First-principles data

- KBaMn₃GaAs₄ in No. 3: r²SCAN theoretical energy band gap 0.26 eV
- CuSc2PS2 in R3m: HSE06 theoretical energy band gap 0.74 eV
- YbNiSi₂ in No. 63: r²SCAN theoretical energy band gap 0.00 eV
- Ba6LaY(BO3)6 in R-3: HSE06 theoretical energy band gap 6.36 eV
- BaNiO₂ in No. 63: r2SCAN+U theoretical energy band gap 1.71 eV
- KNbO3 in Amm2: G0W0 with spin-orbit coupling theoretical energy band gap 3.55 eV
- ordered Ga₀.₅Al₁.₅O₃ in No. 2: HSE06 theoretical energy band gap 5.78 eV [experiment: Ga0.5Al1.5O3 (alloy, R-3c): band gap 7.88 eV (film, XPS energy-loss onset)]
- KLaCu2B2S6 in P1: HSE06 theoretical energy band gap 2.98 eV
- Na₂SbAsSeS₃ in No. 1: r2SCAN+rVV10 theoretical energy band gap 1.25 eV
- BaCo₂(PO₄)₂ in No. 148: r2SCAN+U theoretical energy band gap 2.86 eV
- SiAs in R3m: HSE06 theoretical energy band gap 0.88 eV [experiment: SiAs (C2/m): band gap 1.45 eV (powder, diffuse reflectance)]
- Ba₂CrOsO₆ in No. 225: HSE06 theoretical energy band gap 2.29 eV
- Cu₂ZnTi₂Ta₂O₁₂ in No. 34: r2SCAN+U theoretical energy band gap 1.93 eV
- Pt₃As₂Se₉ in No. 157: TASK theoretical energy band gap 1.04 eV
- Ag2HgGeS4 in I-42m: HSE06 theoretical energy band gap 1.23 eV
- Pr₂₃Ru₇Tl₄ in No. 186: r²SCAN (remark: 4f levels left out) theoretical energy band gap 0.00 eV
- Ag₄Au₃Zn in No. 123: r²SCAN theoretical energy band gap 0.00 eV
- ordered Hf₀.₅Zr₀.₅Cl₄ in No. 119: r2SCAN+rVV10 theoretical energy band gap 3.12 eV
- LaTa7O19 in Amm2: HSE06 theoretical energy band gap 3.98 eV
- Na₂CuAsS₄ in No. 82: HSE06 theoretical energy band gap 2.39 eV
- Be6Si4CO12 in I-43m: HSE06 theoretical energy band gap 7.54 eV
- Be₂SiS₄ in No. 121: r²SCAN theoretical energy band gap 3.21 eV
- ordered CsI₀.₅Cl₂.₅ in No. 11: r²SCAN theoretical energy band gap 2.43 eV
- SrCaBr₂F₂ in No. 99: HSE06 theoretical energy band gap 6.39 eV
- Rb₃As₉P₂ in No. 60: DD-r2SCANH with spin-orbit coupling theoretical energy band gap 2.69 eV
- ScTeSe in No. 2: r²SCAN theoretical energy band gap 0.40 eV
- MgTiF₆ in No. 148: HSE06 theoretical energy band gap 7.05 eV
- CdSiP₂ in No. 33: HSEsol theoretical energy band gap 2.26 eV [experiment: CdSiP2 (I-42d): band gap 2.25 eV]
- BiScO₃ in No. 161: HSE06 theoretical energy band gap 4.29 eV
- TlNbO3 in P4mm: G0W0 with spin-orbit coupling theoretical energy band gap 2.65 eV
- Be₈BAsSe₂S₆ in No. 156: DD-RSH-CAM with spin-orbit coupling theoretical energy band gap 2.77 eV
- CsBiSc₂O₆ in No. 148: DD-RSH-CAM with spin-orbit coupling theoretical energy band gap 5.67 eV